First-principles data

Task: estimate the r2SCAN, for the best-conducting or the mean polarisation result for SnNbSe₂ (space group P6̄m2).
Answer: energy of the lowest-lying plasmon mode for the most conducting or the mean polarization 19.35 eV

Q: What does PBEsol, harmonic give for CaAlSi (space group I4₁md) (element: Al)?
A: The 1D u_rms (Al, 298 K, PBEsol) is 0.174 Å.

Task: estimate the r²SCAN result for Rh₃In₂Se₂ (space group R3̄m).
Answer: net spin moment 0.0 μ_B/atom

Q: What does r²SCAN give for YAlSi (space group Cmcm)?
A: The volume is 20 Å³/atom.
Experiment gives YAlSi (Cmcm) a volume of 19.57 Å³/atom (diffraction).

Q: What does r2SCAN, for the best-conducting or the mean polarisation give for CaNiGeH (space group P4/nmm) (wavelength: 633, thickness: 10)?
A: The energy of the lowest-lying plasmon mode for the most conducting or the mean polarization is 14.79 eV.

Q: What does r²SCAN give for IrAlSi (space group F-43m)?
A: The solar absorptivity of a planar surface is 29 %, the −Re(ε)/Im(ε) at a wavelength of 532 nm is 0.32, the R at 532 nm is 42 %, the visible light transmittance of a film 10 nm thick is 52 % and the reflectance difference between polarizations at 532 nm is 0 points.

Q: What does r²SCAN give for Ba3Hf2SbO9 (space group P3m1)?
A: The theoretical E_gap is 2.5 eV.

Task: estimate the r2SCAN with independent particles and HSE06's gap result for Hg₂In₄SeS₇ (space group R3m) (gap: HSE06, wavelength: 589, thickness: 500).
Answer: IPA optical dielectric constant 7.46